Simulation summary

tetragonal V₂Cr₃ (I4/mmm), +1% biaxial strain in the (110) plane, other dimensions held
functional: MACE-MPA-0 (machine-learned potential)
remark: without LO-TO splitting
maximum zone-center phonon frequency (no LO-TO splitting): 303 cm-1

orthorhombic Be₂PN₃ (Cmc2₁)
functional: r²SCAN
remark: without LO-TO splitting
maximum zone-center phonon frequency (no LO-TO splitting): 1026 cm-1

rhombohedral barium metaplumbate (R3̄)
functional: r²SCAN
remark: without LO-TO splitting
maximum zone-center phonon frequency (no LO-TO splitting): 536 cm-1

trigonal ReFePd (P3m1), on the lattice of ReFeNi
functional: HSE06
remark: doubtful: a control may not isolate what it is meant to, or may not be quite as described; without LO-TO splitting
maximum zone-center phonon frequency (no LO-TO splitting): 319 cm-1

orthorhombic TiMoPtAl₃ (Amm2)
functional: PBEsol
remark: without LO-TO splitting
maximum zone-center phonon frequency (no LO-TO splitting): 371 cm-1

ReB2-type ruthenium diboride
functional: PBEsol
remark: without LO-TO splitting
maximum zone-center phonon frequency (no LO-TO splitting): 696 cm-1

orthorhombic Ni₂PtAl₃ (Cmmm)
functional: HSE06
remark: without LO-TO splitting
maximum zone-center phonon frequency (no LO-TO splitting): 355 cm-1

Ti3Ga (P63/mmc), on the lattice of Ti3Sn
functional: MACE-MPA-0 (machine-learned potential)
remark: without LO-TO splitting
maximum zone-center phonon frequency (no LO-TO splitting): 179 cm-1

zinc blende ZnSe (F4̄3m), +3% uniaxial strain along [001], other dimensions held
functional: SOGGA
remark: without LO-TO splitting
maximum zone-center phonon frequency (no LO-TO splitting): 203 cm-1
experiment: unstrained ZnSe (zinc blende, F-43m): highest zone-centre phonon = 205 cm⁻¹ (powder, 300 K, Raman scattering)

Ta3NbAs4O4 (P1)
functional: MACE-MPA-0 (machine-learned potential)
remark: without LO-TO splitting
maximum zone-center phonon frequency (no LO-TO splitting): 516 cm-1

Cd3Hg2S4Te (Imm2)
functional: LDA
remark: without LO-TO splitting
maximum zone-center phonon frequency (no LO-TO splitting): 278 cm-1

cubic ordered Sc₃Ta₀.₅Nb₀.₅O (Fm3̄m)
functional: HSE06
remark: without LO-TO splitting
maximum zone-center phonon frequency (no LO-TO splitting): 396 cm-1

orthorhombic V₄WRu (Cmmm), -1% biaxial strain in the (001) plane
functional: r²SCAN
remark: without LO-TO splitting
maximum zone-center phonon frequency (no LO-TO splitting): 348 cm-1

rhombohedral Ru₂AlCu (R3̄m)
functional: PBEsol
remark: without LO-TO splitting
maximum zone-center phonon frequency (no LO-TO splitting): 376 cm-1

tetragonal Mg₂Nb₂Ti (I4/mmm), on the lattice of Mg2Hf2Ti
functional: r²SCAN
remark: without LO-TO splitting
maximum zone-center phonon frequency (no LO-TO splitting): 252 cm-1

rhombohedral LaLiSTe (R3̄m), +1.5% biaxial strain in the (10-10) plane
functional: r²SCAN
remark: without LO-TO splitting
maximum zone-center phonon frequency (no LO-TO splitting): 302 cm-1

TaFeIr2 (I-4m2)
functional: PBEsol
remark: not the ground state; without LO-TO splitting
maximum zone-center phonon frequency (no LO-TO splitting): 199 cm-1

tetragonal LiAgSc₂S₄ (I4̄)
functional: r²SCAN
remark: without LO-TO splitting
maximum zone-center phonon frequency (no LO-TO splitting): 353 cm-1

CaMg2NSb (P4/mmm)
functional: PBEsol
remark: without LO-TO splitting
maximum zone-center phonon frequency (no LO-TO splitting): 407 cm-1

monoclinic Cd₂ScPd₂ (C2/m)
functional: MACE-MPA-0 (machine-learned potential)
remark: doubtful; without LO-TO splitting
maximum zone-center phonon frequency (no LO-TO splitting): 178 cm-1

rhombohedral Sn₂TiTe₆ (R3̄)
functional: optB88-vdW
remark: without LO-TO splitting
maximum zone-center phonon frequency (no LO-TO splitting): 221 cm-1

hexagonal FrScSe₂ (P6₃/mmc)
functional: PET-MAD-S 1.6 (machine-learned potential)
remark: without LO-TO splitting
maximum zone-center phonon frequency (no LO-TO splitting): 280 cm-1

Mg6Se2TeS3 (P1)
functional: r²SCAN
remark: without LO-TO splitting
maximum zone-center phonon frequency (no LO-TO splitting): 342 cm-1

monoclinic ordered Al₂Se₁.₅S₁.₅ (Cm)
functional: r2SCAN+D3(BJ)
remark: without LO-TO splitting
maximum zone-center phonon frequency (no LO-TO splitting): 513 cm-1

rhombohedral Sc₂SnC (R3̄m)
functional: SevenNet-0 (machine-learned potential)
remark: without LO-TO splitting
maximum zone-center phonon frequency (no LO-TO splitting): 431 cm-1

CdRhF6 (R-3), on the lattice of HgRhF6
functional: PBEsol
remark: without LO-TO splitting
maximum zone-center phonon frequency (no LO-TO splitting): 589 cm-1

orthorhombic ordered ZrMoAl₀.₇₅Ga₀.₂₅ (Amm2)
functional: r²SCAN
remark: without LO-TO splitting
maximum zone-center phonon frequency (no LO-TO splitting): 365 cm-1

gray selenium, at 4 GPa
functional: rev-vdW-DF2
remark: without LO-TO splitting
maximum zone-center phonon frequency (no LO-TO splitting): 196 cm-1
experiment: Se (trigonal, P3121) at ambient pressure: highest zone-centre phonon = 233 cm⁻¹ (vibrational spectroscopy)

trigonal KFeO₆Cl (P312)
functional: HSE06
remark: without LO-TO splitting
maximum zone-center phonon frequency (no LO-TO splitting): 851 cm-1

monoclinic La₂AgAuIn₂Ga₄ (C2), +1.6% biaxial strain in the (001) plane, other dimensions held
functional: PBEsol
remark: without LO-TO splitting
maximum zone-center phonon frequency (no LO-TO splitting): 218 cm-1

rhombohedral NaIF₆ (R3̄)
functional: r²SCAN
remark: without LO-TO splitting
maximum zone-center phonon frequency (no LO-TO splitting): 570 cm-1

trigonal Cd₃Zn₃S₄Se₂ (P3m1)
functional: PBEsol
remark: without LO-TO splitting
maximum zone-center phonon frequency (no LO-TO splitting): 330 cm-1